Cu4In3ScO8 (space group C2/m) was studied in MACE-MPA-0+D3(BJ) (machine-learned potential), where its bulk modulus B equals 123 GPa. HfRu2Y (space group P4/mmm) was studied in PW91, where its density of states within about 0.2 eV of the Fermi energy equals 0.412 states/eV per atom and its average Fermi velocity equals 6.854 10⁵ m/s. PtSbY (space group F-43m) (+2% biaxial strain in the (001) plane, other dimensions held) was studied in PBEsol (remark: without LO-TO splitting), where its highest optical phonon frequency at Γ equals 175 cm-1. Within SevenNet-l3i5 (machine-learned potential), ScGe2SbS5 (space group P3m1) (remark: doubtful: it includes the strain energy of another functional's geometry) is found to have an E_f of -0.6 eV per atom. Within PBE, IRbSe4 (space group F-43m) is found to have a density of 3.014 g/cm3, a mean nearest-neighbor separation of 3.057 Å, a length of lattice vector a of 10.52 Å and an average Se-site bond length (first coordination sphere) of 2.808 Å. Within r2SCAN, NiO6Si2Sr (space group C2/c) is found to have a net magnetization of 0.2 μB/atom. F6LiNb (space group R-3) was studied in PBE0@PBE, where its calculated minimum direct energy gap equals 8.876 eV. Pb2ZrSnO6 (space group R3m) was studied in PBEsol, where its average electron effective mass equals 0.35 m_0. Experimentally, TiC (Fm-3m) has a volume of 10.13 Å³/atom (diffraction). Within PBEsol, rock-salt TiC (space group Fm-3m) is found to have a volume of 10 Å³ per atom. Within PET-MAD-S 1.6 (machine-learned potential), W2ZrC3 (space group P-3m1) is found to have a frequency of the lowest Γ-point optical mode (negative values denote imaginary frequencies) of 104.0 cm-1. AlIrRuTi (space group P4mm) (+3.6% biaxial strain in the (110) plane) was studied in r2SCAN, where its strain energy equals 45.02 meV per atom and its direction-averaged in-plane stress σip (positive for tension) equals 13.68 GPa. Within PBEsol, a sheet of ZnGeCl6 is found to have a VBM depth below vacuum of 7.6 eV. Ag3Ni3Sn2 (space group Pm) (+3% biaxial strain in the (001) plane, other dimensions held) was studied in PBEsol, where its mean nearest-neighbor separation equals 2.633 Å, its smallest first-neighbour distance of silver equals 2.615 Å and its longest Ag–neighbour distance in the first coordination sphere equals 3.332 Å. WAl5 (space group P6322) was studied in r2SCAN, where its volume equals 15 Å³ per atom. Within vdW-DF-C09, cubic AlN (space group F-43m) (-2% biaxial strain in the (111) plane) is found to have a strain energy of 13.15 meV per atom and a direction-averaged in-plane stress σip (positive for tension) of -10.23 GPa. cubic SrSnO3 (space group Pm-3m) (+2% uniaxial strain along [001], other dimensions held) was studied in rigid-ion Morse (force field), where its strain energy equals 4.511 meV per atom and its uniaxial tensile stress (negative in compression) equals 5.169 GPa. Within PBEsol, Ga2InN3 (space group P3m1) (-2% biaxial strain in the (0001) plane) is found to have an out-of-plane strain normal to (0001) of 1.124 %. ordered Al0.5Ga0.5Sb (space group P-4m2) was studied in LDA, where its volume equals 28 Å³ per atom. Within r2SCAN, a sheet of Ga5InTe6 is found to have a calculated minimum direct energy gap of 1.754 eV. A sheet of Se2Sn was studied in HSEsol, where its VBM depth below vacuum equals 6.6 eV. Experimentally, unstrained CuSe (P63/mmc) has a volume of 19.31 Å³/atom (diffraction). klockmannite CuSe (space group P63/mmc) (+2% uniaxial strain along [0001]) was studied in PET-OMAD-S (machine-learned potential), where its volume equals 20 Å³ per atom. CaO6PbTi2 (space group P4/mmm) was studied in LDA, where its calculated E_gap equals 1.5 eV. Within r2SCAN, GaMgO4Sc (space group R3m) is found to have an average electron effective mass of 0.44 m_0. In experiments on GeSe2 (amorphous), the optical gap is 2.24 eV (298 K, approximate). Within LDA, GeSe2 (space group P3221) is found to have a calculated E_gap of 0.8 eV. Within PBE0@PBE, I5Mg4P (space group P-62m) is found to have a calculated E_gap of 2.7 eV. ordered In0.5Al1.5Se3 (space group Cm) was studied in r2SCAN, where its volume equals 24 Å³ per atom. Within PET-MAD-S 1.6 (machine-learned potential), Na2CuBiF6 (space group P4/mmm) is found to have an E_f of -2.2 eV per atom. Experiment gives CuGa2O4 (Fd-3m) a density of 6.17 g/cm³ (spinel, X-ray density) and a = 8.31 Å (spinel). spinel CuGa2O4 (space group Fd-3m) was studied in PBEsol, where its density equals 6.131 g/cm3, its mean nearest-neighbor separation equals 1.973 Å, its length of lattice vector a equals 8.332 Å and its mean Ga-site bond distance (CN = 6) equals 1.994 Å. As3Ga3InSb (space group Amm2) (+4.5% shear strain between [010] and [100]) was studied in SevenNet-0 (machine-learned potential) (remark: without LO-TO splitting), where its highest optical phonon frequency at Γ equals 210 cm-1. C7HfSi6 (space group R3m) was studied in PET-OMAD-S (machine-learned potential), where its E_f equals -0.2 eV per atom. BaP2Sn2 (space group I4/mmm) (on the lattice of BaZn2P2) was studied in PBEsol, where its mean nearest-neighbor separation equals 2.584 Å and its mean Sn-site bond distance (CN = 4) equals 2.809 Å. ordered Sc0.5In0.5N (space group R-3m) (-2.4% biaxial strain in the (0001) plane) was studied in WC, where its volume equals 12 Å³ per atom.